DFT results

In the lab, unstrained SiC (R3m) shows a volume of 10.35 Å³/atom (diffraction). We ran DFT (LDA) on SiC (space group P3m1) (-2% uniaxial strain along [1-100]) and found that its volume per atom is 10.1 Å³ per atom.

When FeCo4Pt6Rh (space group Pmm2) is calculated with DFT-HSE06 (remark: doubtful), the volume per atom is 14.2 Å³ per atom.

When PbSnMgTe3 (space group C2) is calculated with DFT-PBEsol, the volume per atom is 30.3 Å³ per atom.

When Fe15Pt (space group Pm-3m) is calculated with DFT-r2SCAN, the volume per atom is 12.0 Å³ per atom.

We ran DFT-PBEsol on Au4Cu5Hf (space group C2/m) and found that its volume per atom is 14.7 Å³ per atom.

When AgSb2Br12 (space group P-1) (-1.2% biaxial strain in the (001) plane) is calculated with r2SCAN+D3(BJ), the volume per atom is 30.3 Å³ per atom.

We ran r2SCAN+rVV10 on Ti2NbMoS8 (space group Pmm2) (-2% uniaxial strain along [100]) and found that its volume per atom is 18.9 Å³ per atom.

When Sr2CaMgCl8 (space group Cmmm) is calculated with DFT-HSE06, the volume per atom is 29.3 Å³ per atom.

We ran DFT-PBEsol on Ba2Au3Se2Te2 (space group I4/mmm) and found that its volume per atom is 32.0 Å³ per atom.

When Sn3V2Se10 (space group P-3m1) (at 2 GPa) is calculated with r2SCAN+D3(BJ), the volume per atom is 22.6 Å³ per atom.

We ran DFT-r2SCAN on GeCPb6 (space group Cmm2) and found that its volume per atom is 35.0 Å³ per atom.

When ZnCuP2O7 (space group C2/c) is calculated with SevenNet-l3i5 (machine-learned potential), the volume per atom is 11.3 Å³ per atom.

When MoW2Se4Te2 (space group P3m1) is calculated with HSE06+D3, the volume per atom is 22.3 Å³ per atom.

When RuMn7 (space group Im-3m) is calculated with DFT-PBEsol, the volume per atom is 11.4 Å³ per atom.

When Sn2Ni2PdRh (space group P4mm) is calculated with DFT-r2SCAN, the volume per atom is 15.6 Å³ per atom.

We ran r2SCAN+rVV10 on FeSi5 (space group I4/mcm) (-3% biaxial strain in the (001) plane) and found that its volume per atom is 12.3 Å³ per atom.